Computed values

InGaAlP3 in Imm2 (-1.5% biaxial strain in the (001) plane) was studied in LDA, where its theoretical bandgap equals 1.3 eV. Within PBE, Al3La3N2O6 in #8 is found to have a theoretical smallest direct gap of 2.613 eV. A 2D sheet of GaTe (cell parameters taken from GaSe) was studied in HSE06, where its valence band maximum below the vacuum level equals 4.9 eV. RuW2 in #164 was studied in r2SCAN, where its near-Fermi-level density of states (DOS, window half-width ≈ 0.2 eV) equals 1.152 states/eV per atom and its mean magnitude of the group velocity on the Fermi surface equals 4.308 10⁵ m/s. Within PBE, Ti2GaAl in Cmmm is found to have a near-Fermi-level density of states (DOS, window half-width ≈ 0.2 eV) of 0.854 states/eV per atom and a mean magnitude of the group velocity on the Fermi surface of 3.209 10⁵ m/s. A 2D sheet of S3SeZr2 was studied in r2SCAN, where its valence band maximum below the vacuum level equals 6.4 eV. AgCoO2 in #194 was studied in PET-OMat-S (machine-learned potential), where its volume per atom equals 11 A^3/atom. Within GFN1-xTB (tight binding), AlGa2InP4 in #6 ((010)-plane biaxial strain: +0.5%) is found to have a volume per atom of 23 A^3/atom. Al2LaO6Y in #155 was studied in PBE0@PBE, where its theoretical smallest direct gap equals 7.447 eV. Al2B2N3P in Pmm2 was studied in HSE06@PBE, where its theoretical bandgap equals 1.9 eV. Within PBE+D3, CdI8Na6 in #225 is found to have a νH of 0.255, an aggregate compressional wave velocity VP of 2.601 km s⁻¹, a transverse sound velocity vt of the polycrystalline aggregate of 1.492 km s⁻¹ and a Debye temperature from elastic constants of 152.0 K. CrN in #139 (uniaxial [001] strain of -1%) was studied in r²SCAN+rVV10, where its largest single-site spin moment (m_max) equals 2.517 μB. In the lab, unstrained CrN (phase not stated) shows an ordered moment of 2.36 μB (for Cr, 4.2 K, low-temperature distorted phase, neutron diffraction). Within PBE, Co2NiRuSi8 in #65 ((001)-plane biaxial strain: -1%) is found to have a theoretical bandgap of 0.0 eV. CuNiPt in #216 was studied in PBE, where its volume per atom equals 15 A^3/atom. O6Sr2TiZr in #87 was studied in PBE, where its static εr equals 111. Within SevenNet-0 (machine-learned potential), BiNa6P in #187 is found to have an E_form of -0.3 eV atom⁻¹. MgS4SeZn4 in #160 (uniaxial [0001] strain of +1.5%) was studied in MACE-MPA-0 (machine-learned potential), where its volume per atom equals 22 A^3/atom. Within WC, CoMn2Ni12Pt in #139 is found to have a total magnetic moment per atom of 1.0 μB/atom. Pb2FeNbO6 in P4/mmm (-1.6% biaxial strain in the (001) plane) was studied in PBEsol, where its near-Fermi-level density of states (DOS, window half-width ≈ 0.2 eV) equals 0.287 states/eV per atom, its DOS spin polarization near EF equals -44.84 %, its largest single-site spin moment (m_max) equals 3.067 μB, its strain-induced change in total energy equals 5.649 meV per atom and its average in-plane stress (tensile positive) equals -4.513 GPa. Measurements on unstrained PbFe0.5Nb0.5O3 (alloy, rhombohedral perovskite, R3) find an ordered moment of 0.8 μB (polycrystal, for Fe, 77 K, neutron diffraction). GePd in #194 (starting prototype: wurtzite) was studied in PET-OMat-S (machine-learned potential), where its volume per atom equals 21 A^3/atom. When GePd (Pnma) is measured, the volume is 15.75 Å³/atom (diffraction). Within PBE, BeGeSb2 in #160 is found to have a near-Fermi-level density of states (DOS, window half-width ≈ 0.2 eV) of 0.135 states/eV per atom. Sr2CeWS6 in P4/mmm (at 8 GPa) was studied in PBEsol, where its relative volume variation equals -8.631 %. Within PBEsol, CrF3 in #167 (magnetic moments reversed on every other (10-10) plane) is found to have a total magnetic moment per atom of 0.0 μB/atom. Pt2AgZn in P4/mmm was studied in LDA, where its theoretical bandgap equals 0.0 eV. Within EAM (force field), L12 Fe3Ni in Pm-3m (-2.4% biaxial strain in the (111) plane) is found to have a volume per atom of 10 A^3/atom. Within PW91, Al2HfO6Sr in #44 is found to have a me* of 1.18 m0. Within LAK, C4SiSn3 in #215 ((001)-plane biaxial strain: +0.8%) is found to have a me* of 0.50 m0. Ge2HfSi in #156 was studied in PET-OMat-S (machine-learned potential), where its lowest q = 0 optical phonon frequency ν_opt (minus sign if imaginary) equals 10.59 cm⁻¹. Within MACE-MPA-0 (machine-learned potential), CCrTi in #160 is found to have a lowest q = 0 optical phonon frequency ν_opt (minus sign if imaginary) of 200.3 cm⁻¹. Hf2Si4TiZr in #6 (ε_biax = +1.6% in the (010) plane, all other strains zero) was studied in r2SCAN, where its average nearest-neighbour interatomic distance equals 2.579 Å, its shortest bond length from Si to its first coordination sphere equals 2.447 Å and its maximum first-shell Si–neighbour separation r_max equals 2.954 Å. Within LDA, BCoFe in #46 ((001)-plane biaxial strain: -0.75%) is found to have a theoretical bandgap of 0.0 eV. Within PBEsol, CoFeGeSi in #4 is found to have a largest single-site spin moment (m_max) of 0.900 μB.